Computed values

With r2SCAN meta-GGA, we obtain for tantalum manganese silicide (Ta2Mn3Si) (R-3m) a magnetization M of 0.7 μB/atom.
With r2SCAN meta-GGA, we obtain for RbNaCdO2 (C2/m) (remark: doubtful) a directional harmonic mean hole mass ⟨1/m_h*⟩⁻¹ of 2.792 m₀.
Calculations on the Mn-Rh-Al compound MnRh2Al3 (P4/mmm) (ε_biax = +1% in the (110) plane) with HSE06 hybrid DFT yield a calculated E_gap of 0.0 eV.
With MACE-MPA-0 (machine-learned potential), we obtain for L12 MnNi3 (+1.6% equibiaxial strain in (001), other strain components zero) (remark: without LO-TO splitting) a highest-frequency Γ mode without LO–TO splitting of 253 cm^-1.
Calculations on ordered Sn0.5Ge2.5Pb (R3m) with r2SCAN+SOC yield a calculated E_gap of 0.0 eV.
Calculations on ordered TiTa0.5Nb1.5 (Cmmm) with revTPSS yield a DOS near E_F (about ±0.2 eV) of 1.727 states/eV per atom.
Calculations on magnesium zinc mercury oxide (MgZnHgO3) (P2/m) (+1% uniaxial strain parallel to [001]) with r2SCAN meta-GGA (remark: doubtful: two programs disagree under PBEsol) yield a min. Hg–1NN distance of 1.985 Å and a first-shell Hg bond distance (max.) of 1.987 Å.
Calculations on Cd3Zn3S4Se2 (P3m1) with MACE-MPA-0 (machine-learned potential) yield a ΔE_f of -0.7 eV atom⁻¹.
Calculations on yttrium nickel silicide (YNiSi) (P6_3/mmc) with DFT (PBEsol) yield a mean atomic volume of 18 Å³/atom.
Calculations on LaFe2C2 (I4/mmm) (+3% biaxial strain in the (001) plane) with HSE06 hybrid DFT yield a minimum optical phonon frequency ω_min at the Γ point (imaginary modes negative) of 107.7 cm^-1.
With DFT (PBEsol), we obtain for the V-Al compound V2Al (Cmcm) a minimum optical phonon frequency ω_min at the Γ point (imaginary modes negative) of 159.8 cm^-1.
With DFT-LDA, we obtain for barium lutetium selenide (BaLu2Se4) (Fd-3m) a mean atomic volume of 31 Å³/atom. In experiments on BaLu2Se4 (Pnma), the volume is 27.54 Å³/atom (293 K, diffraction).